Computed values

Within DFT-PBEsol, Y3Rh2Au (P4/mmm) is found to have a Hill shear modulus of 27.82 GPa, a VRH-averaged elastic modulus E of 77.01 GPa, a C11 of 134.9 GPa, a C12 of 111.3 GPa, a C13 of 87.83 GPa and a C33 of 151.4 GPa.

Within HISS+SOC, Ti₄AuAl₃ (P4/mmm, No. 123) is found to have a theoretical energy gap of 0.0 eV.

Within rev-vdW-DF2, Nb2MoTe6 (C2/m) (+0.5% biaxial strain in the (100) plane) is found to have a volume of 27 Å3/atom.

NbAg₃ (P4/nmm, No. 129) was studied in WC, where its density of electronic states g(E) within roughly 0.2 eV on either side of the Fermi level equals 0.457 states/eV per atom.

Ni₃Sb₂ (Ibam, No. 72) was studied in DFT-r2SCAN, where its density ρ equals 8.862 g/cm3, its average nearest-neighbor distance ⟨dNN⟩ equals 2.498 Å, its length of lattice vector a equals 6.128 Å, its length of lattice vector b equals 10.40 Å, its unit-cell parameter c equals 4.936 Å and its ⟨d⟩ from the Ni site to its 10 NNs equals 2.677 Å.

Within DFT-r2SCAN, Zn₃CuS₄ (P4̄3m, No. 215) is found to have a K0 of 80 GPa.

Within r2SCAN+D3(BJ), C₂N₄O₄Se₃ (C2/c, No. 15) is found to have a theoretical energy gap of 1.3 eV.

vacancy-ordered double perovskite Cs₂PtCl₆ (Fm3̄m, No. 225) (-0.8% uniaxial strain along [110]) was studied in GW (G0W0@r2SCAN), where its theoretical minimum direct band gap equals 4.527 eV. Measurements on unstrained Cs2PtCl6 (Fm-3m) find an optical gap of 2.16 eV (powder).

ordered MgPbP₁.₅As₀.₅ (C2, No. 5) (on the lattice of Mg2Sn2P3As) was studied in DFT-HSE06, where its theoretical minimum direct band gap equals 1.121 eV, its Hill shear modulus equals 24.05 GPa, its VRH-averaged elastic modulus E equals 64.38 GPa, its ν_VRH equals 0.339, its vL (polycrystal) equals 4.386 km/s and its transverse elastic wave velocity in the polycrystal equals 2.167 km/s.

Within DFT-r2SCAN, K₂BaIrO₅ (Immm, No. 71) (-0.5% biaxial strain in the (001) plane) is found to have a length of lattice vector a of 3.827 Å, a length of lattice vector b of 5.880 Å, a unit-cell parameter c of 12.61 Å, a density ρ of 5.708 g/cm3, an average nearest-neighbor distance ⟨dNN⟩ of 2.199 Å and a minimum distance from Ir to its nearest neighbors of 1.914 Å.

Ti₅Ni₃ (Im3̄m, No. 229) was studied in HSE12s, where its theoretical energy gap equals 0.0 eV.

Cu2Al (I4/mmm) (on the lattice of Ni2Al) was studied in DFT-r2SCAN (remark: doubtful), where its K0 equals 197 GPa.

Within r2SCAN+rVV10, Cr₂OSeBr₂ (Pmmn, No. 59) (at 1 GPa) is found to have a length of lattice vector a of 3.383 Å, a length of lattice vector b of 4.710 Å, a unit-cell parameter c of 15.15 Å, a density ρ of 4.934 g/cm3, an average nearest-neighbor distance ⟨dNN⟩ of 2.309 Å and a ⟨d⟩ from the Se site to its 4 NNs of 2.398 Å.

Within OFR2, TlRbLa₂O₄ (P6̄m2, No. 187) is found to have a volume of 19 Å3/atom.

Within HSE12s, Hf₃Sn (Cmcm, No. 63) is found to have a density of electronic states g(E) within roughly 0.2 eV on either side of the Fermi level of 0.603 states/eV per atom.

NbFeIrNi (Pmmm) (-4.5% biaxial strain in the (001) plane) was studied in DFT-PBEsol, where its magnetic moment per atom equals 0.3 μ_B/atom.

Mn₅FePt₂Ni₈ (P1̄, No. 2) was studied in HSEsol, where its density of electronic states g(E) within roughly 0.4 eV on either side of the Fermi level equals 0.299 states/eV per atom, its spin polarisation in the vicinity of the Fermi level equals -31.99 % and its largest atomic spin magnetic moment equals 3.935 Bohr magnetons.

Within DFT-r2SCAN, L10 NiFe (P4/mmm, No. 123) (+6.75% shear strain between [001] and [110]) is found to have a magnetic moment per atom of 1.8 μ_B/atom. Measurements on unstrained Fe0.5Ni0.5 (alloy, Fm-3m) find a saturation moment per atom of 1.69 μB (experimental value quoted from Swartzendruber et al.).

Ti₄Pd₃Pt (Fmm2, No. 42) was studied in MACE-MPA-0 (machine-learned potential), where its volume equals 16 Å3/atom.

ScInGa₂S₆ (Imm2, No. 44) was studied in DFT-r2SCAN, where its density ρ equals 3.792 g/cm3, its average nearest-neighbor distance ⟨dNN⟩ equals 2.402 Å, its length of lattice vector a equals 3.847 Å, its length of lattice vector b equals 33.28 Å, its unit-cell parameter c equals 6.726 Å and its average S-site bond length (first coordination sphere) equals 2.559 Å.

MnFe₂PdCo₂ (P4mm, No. 99) was studied in MACE-MPA-0 (machine-learned potential), where its C44 equals 112.1 GPa, its ν_VRH equals 0.325, its vL (polycrystal) equals 5.583 km/s, its transverse elastic wave velocity in the polycrystal equals 2.846 km/s and its elastic Debye temperature θD equals 407.0 K.

Hf₃Mn₃Ru₄Ir₂ (P4/mmm, No. 123) was studied in DFT-r2SCAN, where its density of electronic states g(E) within roughly 0.4 eV on either side of the Fermi level equals 0.518 states/eV per atom, its spin polarisation in the vicinity of the Fermi level equals 64.18 % and its largest atomic spin magnetic moment equals 3.914 Bohr magnetons.

Within DFT-HSE06, Ba2HfSe4 (P21/m) (+1.12% shear strain between [100] and [010]) (remark: doubtful) is found to have a hole eff. mass (directional harmonic avg.) of 1.368 mₑ.

Within LAK, WC-type NbN (P6̄m2, No. 187) is found to have a volume of 11 Å3/atom. Experimentally, NbN (P-6m2) has a volume of 10.44 Å³/atom (diffraction).

RbVCl6 (C2/m) was studied in vdW-DF-C09, where its electron effective mass equals 1.77 mₑ.

Pd₄Te₃SeCl₈ (Cm, No. 8) was studied in DFT (LDA) (remark: doubtful: it includes the strain energy of another functional's geometry), where its E_f equals -0.7 eV atom⁻¹.

VPd₃ (Pm3̄m, No. 221) (-0.5% biaxial strain in the (001) plane) was studied in DFT-r2SCAN, where its volume equals 14 Å3/atom. In experiments on unstrained VPd3 (I4/mmm), the volume is 14.34 Å³/atom (diffraction).

Sc2Ge2O5 (P-3m1) was studied in rev-vdW-DF2, where its lowest optical phonon frequency at Γ (imaginary shown as negative) equals -155.3 cm^-1, its R(589 nm) equals 24.46 %, its n(589 nm) equals 2.906, its extinction coefficient at 589 nm equals 0.364, its n(193 nm) equals 1.923 and its extinction coefficient at 193 nm equals 1.972.

Cu3InS6 (Cmmm) was studied in DFT-PBEsol, where its E_f equals -0.1 eV atom⁻¹.

Within PET-OMAD-S (machine-learned potential), ZrGeW₂Si₂ (Amm2, No. 38) is found to have an E_f of 0.0 eV atom⁻¹.

Within DFT-r2SCAN, BaCa₂ZnSi₂O₈ (P3̄m1, No. 164) (remark: doubtful) is found to have a hole eff. mass (directional harmonic avg.) of 2.234 mₑ.

Within OFR2, Cr3Si-type Nb₃Si (-2.25% biaxial strain in the (001) plane) is found to have a volume of 16 Å3/atom. As measured, unstrained Nb3Si (Pm-3m) has a volume of 18.79 Å³/atom (diffraction).